Rb3KSe2 in P-4m2, on the lattice of Rb3KS2; HSE06 hybrid DFT; computed bandgap energy 2.9 eV
Ti₂RuZn in P4/mmm; HSE06 hybrid DFT; average volume per atom 15 Å3/atom
BaCa₂O₃ in Immm; DFT (PBEsol) (remark: doubtful); electron band mass 0.52 m_0
CaSiN2 in I-42d; DFT-LDA; electron band mass 1.35 m_0
CuC₂NH₂Br in P1̄; rVV10; computed bandgap energy 0.9 eV
ordered Mg₀.₆Zn₀.₄O in Immm, at 2 GPa; r2SCAN meta-GGA; d_max from Zn to its first coordination shell 2.143 Å; volume change -1.080 %
Ba₂LaSbO₆ in Fm3̄m; DFT (PBEsol) (remark: without LO-TO splitting); highest-frequency Γ mode without LO–TO splitting 736 cm⁻¹
BiSbTe₃ in P2/m, at 0.5 GPa; optB88-vdW (remark: without LO-TO splitting); highest-frequency Γ mode without LO–TO splitting 149 cm⁻¹ [lab value: BiSbTe3 (alloy, R-3m) at ambient pressure: highest zone-centre phonon = 155.5 cm⁻¹ (Raman)]
InGa₃Al₃P₇ in R3m; HSE06 hybrid DFT; computed Eg (direct) 2.083 eV
CaAlLaGa in F4̄3m, on the lattice of CaMgLaGa; r2SCAN meta-GGA; electron-phonon coupling constant λ 0.687; electronic mean free path ℓ at 300 K 3.923 nm
KCdSbCl₆ in P312; HISS+SOC (remark: without LO-TO splitting); highest-frequency Γ mode without LO–TO splitting 257 cm⁻¹
InAl₄P₃Bi₂ in R3m; DFT (PBEsol); formation energy from the elements -0.2 eV atom⁻¹